Calculated properties

At the PET-OMAD-S (machine-learned potential) level, antifluorite potassium oxide (+1.6% [111] uniaxial strain) shows a lowest optical phonon at the zone centre (negative if imaginary) of 152.4 cm⁻¹.
At the r²SCAN level, Cd₃MgSe₄ (Amm2) (-1.5% [100] uniaxial strain) shows a hole mass (harmonic mean over directions) of 0.316 m_e, an energy relative to the unstrained cell of 0.917 meV/atom and a uniaxial stress, positive in tension of -0.691 GPa.
According to PBEsol, WSiC2 (R3m) (+2.25% uniaxial strain along [0001]) has a lattice constant a of 3.075 Å, a lattice constant c of 17.12 Å, a density of 8.382 g/cm³, a mean distance to the nearest neighbour of 1.937 Å, a shortest distance from W to its first shell of neighbours of 2.030 Å and a longest distance from W to its first shell of neighbours of 2.161 Å.
At the PBEsol level, CN₄Nb₃Ti₂ (Immm) ((010) in-plane biaxial strain of +2.4%, no out-of-plane cell relaxation) (remark: doubtful) shows an energy relative to the unstrained cell of 25.86 meV/atom.
According to PBEsol, a sheet of CdSn3O4 (remark: doubtful) has an electron affinity of 3.66 eV.
At the GFN1-xTB (tight binding) level, Ge₅Si₃ (Cm) (-3% [010] uniaxial strain) shows an energy relative to the unstrained cell of 7.440 meV/atom and a uniaxial stress, positive in tension of -3.351 GPa.
At the PBEsol level, a freestanding sheet of HgS₂SbSe (isotropic in-plane strain of +1.6%) shows an energy relative to the unstrained cell of 1.872 meV/atom and a mean in-plane stress, positive in tension of 0.519 N/m.
At the GLLB-SC level, AlAs₂Ga (P3m1) shows a calculated band gap of 1.74 eV.
According to r²SCAN, C15 CaPd2 (Fd-3m) (remark: without LO-TO splitting) has a highest zone-center phonon frequency of 250 cm-1.
At the PBE+D3(BJ) level, KCuInS3 (Imm2) (remark: doubtful: it includes the strain energy of another functional's geometry) shows a formation energy of -0.47 eV/atom.
According to PBEsol, TaW₂ (Fmmm) (+1.5% [010] uniaxial strain) has a density of states within about 0.2 eV of the Fermi level of 0.458 states/eV per atom and a mean Fermi velocity of 7.550 10⁵ m/s.
According to PBE, AlGaNP (Pmm2) ((010) in-plane biaxial strain of -1%) (remark: doubtful) has a density of states within about 0.2 eV of the Fermi level of 0.042 states/eV per atom.
At the PBEsol level, CdGaInS₄ (P222) shows a volume of 23.7 Å³/atom. When CdGaInS4 (P3m1) is measured, the volume is 24.13 Å³/atom (diffraction).
According to PBE+D3(BJ), SnSe2 (P-3m1) (on the lattice of SnS2) (remark: doubtful: the gap is so narrow that the bands may be crossed or inverted) has a calculated smallest direct gap of 1.188 eV. Experiment gives unstrained SnSe2 (CdI2 type, P-3m1) a smallest direct gap of 1.97 eV (single crystal, 77 K, allowed direct transitions, optical absorption edge).
At the PBEsol level, HfO₈Zr₃ (Amm2) ((010) in-plane biaxial strain of +0.5%) (remark: doubtful) shows a hole mass (harmonic mean over directions) of 1.203 m_e.
According to HSEsol, O₉Pb₃SnTi₂ (P4mm) has a calculated band gap of 2.81 eV.